Calculated properties

At the PBEsol0 level, Sc6AsN5 (P31m) shows a theoretical minimum direct band gap of 3.422 eV. According to HSE, In2O3 (Pbca) has a theoretical minimum direct band gap of 2.619 eV. Experiment gives In2O3 (bixbyite, Ia-3) a band gap of 2.9 eV. At the HSE06+D3(BJ) level, C4H10N2S4 (P21/c) shows a theoretical minimum direct band gap of 1.627 eV and a direction-averaged hole mass mh (harmonic mean) of 1.302 m₀. According to HSE06+D3(BJ), C6H6 (Pbca) (+2.25% biaxial strain in the (010) plane) has a theoretical minimum direct band gap of 5.452 eV, a direction-averaged hole mass mh (harmonic mean) of 2.294 m₀, an E_strain of 0.291 meV per atom and an average in-plane stress (σxx + σyy)/2 (tensile > 0) of 0.208 GPa. Experiment gives unstrained C6H6 (Pbca) an optical gap of 4.7 eV (lowest singlet exciton). At the GW (G₀W₀@r2SCAN) level, RuO4 (C2/c) (at 1 GPa) shows a theoretical minimum direct band gap of 5.357 eV. At the SCAN level, C4H12Cl2PtS2 (P21/c) (at 0.5 GPa) shows a theoretical minimum direct band gap of 3.035 eV. At the HSE level, ordered Rb2Al2.5In0.5 (Imm2) (ε_biax = +2% in the (001) plane) shows a theoretical minimum direct band gap of 0.641 eV. According to PBEsol+D3(BJ), CdSnO3 (R-3c) ((0001) plane strained biaxially by +2%, remaining dimensions unchanged) has a theoretical minimum direct band gap of 0.459 eV. Experiment gives unstrained CdSnO3 (Pnma) a band gap of 3.0 eV (powder). According to HSE, MgGaF5 (C2/c) ((100) plane strained biaxially by -3.6%, remaining dimensions unchanged) has a theoretical minimum direct band gap of 8.130 eV, a direction-averaged hole mass mh (harmonic mean) of 3.724 m₀, an E_strain of 24.14 meV per atom and an average in-plane stress (σxx + σyy)/2 (tensile > 0) of -9.196 GPa. According to revPBE0, GeBi6Te10 (R-3m) has a theoretical minimum direct band gap of 1.603 eV. According to r2SCAN+D3(BJ), IrSBr (Pmmn) has a theoretical minimum direct band gap of 0.320 eV. According to HSE06@PBE, CsPbBr3 (Amm2) has a theoretical minimum direct band gap of 2.239 eV. At the r²SCAN level, Zr4Pd4In2BiSb (I-4) (ε_biax = +1% in the (001) plane) shows a theoretical minimum direct band gap of 0.480 eV. At the MS0 level, LiNbRhGa (F-43m) shows a theoretical minimum direct band gap of 1.168 eV. According to GGA-PBEsol, Al5Sb3Se3 (Pmm2) (uniaxial [010] strain of +0.8%) has a theoretical minimum direct band gap of 0.635 eV. According to GGA-PBEsol, perovskite YGaO3 has a theoretical minimum direct band gap of 3.979 eV.